Calculated properties

BeCd3Te3S (Cm) (on the lattice of BeZn3Te3S) was studied in r²SCAN (remark: without LO-TO splitting), where its highest Γ-point phonon frequency equals 653 cm⁻¹. HfTa2W3 (Amm2) was studied in HSE, where its calculated band-gap energy equals 0.0 eV. NaScTiPbO6 (R3, rhombohedral) was studied in MACE-MPA-0 (machine-learned potential), where its Debye characteristic temperature from elastic data equals 458.8 K. Within HSE, OsTl2 (I4/mmm, tetragonal) is found to have a calculated band-gap energy of 0.0 eV. Hf4InAl (P-6m2) was studied in r²SCAN, where its E_form equals -0.2 eV/atom. Within rSCAN, RbTaN2 (R-3m, rhombohedral) is found to have a calculated band-gap energy of 1.3 eV. In the lab, RbTaN2 (Pbca) shows a band gap of 2.5 eV (powder, diffuse reflectance). Sc2O (P4/nmm) was studied in TM, where its calculated band-gap energy equals 0.0 eV. Al4BP5 (R3m) was studied in HSE, where its effective mass of electrons equals 0.23 m0. Within PBE0, HgSiF6 (R-3, rhombohedral) is found to have a volume of 14 Å3/atom. RaSrMgMoO6 (F-43m, cubic) was studied in r²SCAN+D3(BJ), where its total (electronic + ionic) dielectric constant equals 28. Within r²SCAN+D3(BJ), KNaCuAs (Ama2, orthorhombic) is found to have a volume of 24 Å3/atom. Within GGA-PBEsol, ScTi3Ag4 (I4mm, tetragonal) (in the Zr3ScAg4 lattice) is found to have a lowest ω_opt(Γ) (< 0 if imaginary) of 54.13 cm⁻¹. Within TASK, Mg2Zn4SeTe5 (P3m1, trigonal) is found to have an effective mass of electrons of 0.26 m0. SrInN (P4/nmm, tetragonal) was studied in r²SCAN+SOC, where its volume equals 21 Å3/atom. Na2TiTeO6 (Fm-3m, cubic) was studied in HSE, where its calculated smallest valence-to-conduction band gap at the same k-point equals 3.583 eV and its median energy of optical transitions equals 9.295 eV. SeOF2 (P1, triclinic) was studied in HSE06+D3(BJ), where its lowest ω_opt(Γ) (< 0 if imaginary) equals 88.26 cm⁻¹.